| Compound | Space group | System | measured | Functional | Volume [Å³/atom] |
|---|---|---|---|---|---|
| face-centered cubic Ti | - | - | Ti (P63/mmc): volume 17.66 Å³/atom (diffraction) | DFT (PBE) | 17 |
| AgCrMo2O8 | C2/c | - | - | PBE+U | 12 |
| Pb7S5Te2 | C2/m | +1.5% uniaxial strain along [010] | - | PET-OMat-S (machine-learned potential) | 30 |
| GaB3As2Sb2 | P3m1 | P = 12 GPa | - | PET-OMAD-S (machine-learned potential) | 16 |
| CsTe2O6 | R-3m | +2% biaxial strain in the (11-20) plane | unstrained CsTe2O6 (R-3m): volume 15.55 Å³/atom (298 K, diffraction) | DFT (PBEsol) | 16 |
| rock-salt RbCl | Fm-3m | - | volume 35.63 Å³/atom (diffraction) | r²SCAN+D3(BJ) | 35 |
| WNbC | R3m | - | - | DFT (PBEsol) | 13 |
| Hf2Zr3VN6 | C2 | uniaxially strained by +1.5% along [010] | - | DFT (PBEsol) | 11 |